compound; space group; case; method; remark; result; experiment
tetragonal CeB₄; P4/mbm; -; vdW-DF3-opt2; -; energy of formation -0.63 eV/atom; -
fluorite-type LaH2; Fm-3m; -; r2SCAN meta-GGA; -; cohesive energy 3.60 eV per atom; -
orthorhombic CsGdZnTe₃; Cmcm; -; r2SCAN+D3; -; "lattice constant a 4.414 Å; lattice constant b 16.771 Å; lattice constant c 11.720 Å"; a = 4.416, b = 16.715, c = 11.699 Å (153 K, diffraction, on the paper's own axes)
AlB2-type TaB2; P6/mmm; -; DFT-LDA; -; "isotropic shear modulus 221 GPa; isotropic Young's modulus 544 GPa; isotropic Poisson's ratio 0.228; elastic constant C11 653 GPa; elastic constant C12 150 GPa; elastic constant C13 226 GPa"; shear modulus 228 GPa (powder), Young's modulus 551 GPa (powder)
Ba3Sr2Ti5O15; C2/m; -; DFT-LDA; of the electrons alone, at long wavelengths; "refractive index 2.56; birefringence 0.00291"; Ba0.6Sr0.4TiO3 (alloy, Pm-3m): refractive index 2.25 (film, at 800 nm, Mn-doped)
monoclinic Ag₂MoI₄O₁₄; C2/c; -; optB86b-vdW; -; volume 14.4 Å³/atom; volume 14.80 Å³/atom (293 K, diffraction)
huebnerite MnWO₄; -; -; PBE+U; of the electrons alone, at long wavelengths; "refractive index 2.22; birefringence 0.165"; refractive index 2.22 (huebnerite, at 589 nm), size of the birefringence 0.13 (hübnerite, single crystal, at 589 nm)
B2 ScRu; Pm-3m; -; vdW-DF-cx; -; energy of formation -0.52 eV/atom; formation enthalpy -89 kJ/mol (powder, direct synthesis calorimetry)
sphalerite (ZnS); -; -; rev-vdW-DF2; -; "isotropic shear modulus 33.0 GPa; isotropic Young's modulus 86.1 GPa; isotropic Poisson's ratio 0.303; elastic constant C11 99.4 GPa; elastic constant C12 59.6 GPa; elastic constant C13 59.6 GPa"; shear modulus 31.5 GPa (sphalerite, 298 K), Young's modulus 75 GPa (zincblende), Poisson's ratio 0.29 (sphalerite, CVD material), C11 107.9 GPa (cubic, single crystal, 298 K), C12 64.6 GPa (sphalerite, single crystal, 298 K)
eulytine-type Bi₄Ge₃O₁₂; -; r2SCAN-optimized structure; G0W0@r2SCAN; -; theoretical least direct gap 5.66 eV; band gap 4.1 eV (eulytite, 298 K, approximate value)
monoclinic Ba₂B₆O₉(OH)₄; P2₁; -; HSE06 hybrid DFT; -; theoretical band gap 7.14 eV; -
B27 FeB; -; -; r2SCANh; -; "elastic constant C33 376 GPa; elastic constant C44 167 GPa; elastic constant C66 193 GPa"; -
rock salt EuS; -; -; vdW-DF3-opt2; -; volume 24.1 Å³/atom; volume 26.58 Å³/atom (diffraction)
cubic In₂O₃; -; -; r2SCAN+D3; -; volume 13.0 Å³/atom; volume 12.94 Å³/atom (diffraction)
monoclinic K₃Cr₂P₃S₁₂; P2₁/c; -; vdW-DF2; -; "lattice constant a 9.967 Å; lattice constant b 12.291 Å; lattice constant c 19.996 Å; cell angle β 114.21 degrees"; -
ordered chalcopyrite ZnSnP₂; -; -; DFT (PBE); -; energy of formation -0.21 eV/atom; formation enthalpy -86.6 kJ/mol
tetragonal Cu₂ZnSnS₄; I4̄; -; HSEsol; -; "lattice constant a 5.384 Å; lattice constant c 10.763 Å"; a = 5.434, c = 10.838 Å (single crystal, off-stoichiometric, Cu/(Zn+Sn)=0.99, Zn/Sn=0.90)
tetragonal SrMoO₄; -; -; r2SCAN+D3; the highest of several in any direction; LO phonon at Γ 921 cm⁻¹; -
rock salt CaSe; Fm3̄m; -; vdW-DF3-opt2; -; lattice constant a 5.887 Å; a = 5.932 Å (powder, X-ray diffraction)
rock salt UO; -; -; r2SCAN+D4; -; energy of formation -2.59 eV/atom; -
Ti2AlC MAX phase; P63/mmc; -; vdW-DF3-opt2; -; "elastic constant C33 279 GPa; elastic constant C44 113 GPa; elastic constant C66 123 GPa"; -
triclinic Ba₆Al₄(B₆O₁₃)(B₆O₁₄)(BO₃)₂; P1̄; r2SCAN-optimized structure; HSE06 with spin-orbit coupling; -; theoretical band gap 6.29 eV; -
RbFeMo2O8; P-3m1; -; HSE06+D3; D3 may have made this false; spin moment of Fe 4.07 μB; RbFeMo2O8 (P-3): ordered moment 3.9 μB (for Fe, 2 K, neutron diffraction)
monoclinic CaAlSiN₃; Cc; -; RPBE; -; "lattice constant a 9.981 Å; lattice constant b 5.732 Å; lattice constant c 5.111 Å; cell angle β 90.07 degrees"; -